{"compound": "HfPt₅Al", "space_group": "P4/mmm", "method": "r2SCAN", "atomic volume [Å³/atom]": 16.1}
{"compound": "CdGe₂O₅", "space_group": "P1̄", "method": "r2SCAN", "atomic volume [Å³/atom]": 11.2}
{"compound": "K3Al5Te8", "space_group": "C2", "method": "r2SCAN+rVV10", "atomic volume [Å³/atom]": 31.3}
{"compound": "Cu12Sb3AsS16", "space_group": "Amm2", "method": "r2SCAN", "atomic volume [Å³/atom]": 19.1}
{"compound": "Y₃TaO₇", "space_group": "C222₁", "method": "r2SCANh", "atomic volume [Å³/atom]": 13.2, "experiment": "volume 13.17 Å³/atom (diffraction)"}
{"compound": "ZrTiGeSi₃", "space_group": "Pmma", "method": "r2SCAN", "atomic volume [Å³/atom]": 15.9}
{"compound": "LaCu3S3", "space_group": "R-3", "method": "HSE06+D3", "atomic volume [Å³/atom]": 18.1}
{"compound": "Na₂CuSbS₄", "space_group": "I4̄2m", "method": "r2SCAN+rVV10", "atomic volume [Å³/atom]": 23.9}
{"compound": "YFe11Si", "space_group": "P4/nmm", "method": "PBEsol", "atomic volume [Å³/atom]": 12.3}
{"compound": "Mg3Be8Al6Ge2N16", "space_group": "P-3m1", "method": "r2SCAN", "atomic volume [Å³/atom]": 9.1}
{"compound": "Hg10Zn6BeTcO18", "space_group": "P1", "method": "r2SCAN", "atomic volume [Å³/atom]": 15.8}
{"compound": "RbKCuVTe₄", "space_group": "P2/c", "method": "r2SCAN+rVV10", "atomic volume [Å³/atom]": 33.6}